DFT results

orthorhombic Rb₂Na₂MgZn₃As₄ in Fmm2, at 3 gigapascals | DFT-r2SCAN | lowest zone-center optical phonon frequency (negative if imaginary) 77.39 1/cm
MgZnI3Br in P1 | HSE06+D3(BJ) (remark: doubtful) | hole effective mass mh* harmonically averaged over directions 1.056 m₀
hexagonal TiAg in P6̄m2, 3:3 superlattice | EAM (force field) | average volume per atom 17.6 Å3/atom [observed: TiAg (P4/mmm): volume = 17.17 Å³/atom (diffraction)]
SrAuSi in P-6m2 | HSEsol (remark: without LO-TO splitting) | maximum zone-center phonon frequency (no LO-TO splitting) 286 1/cm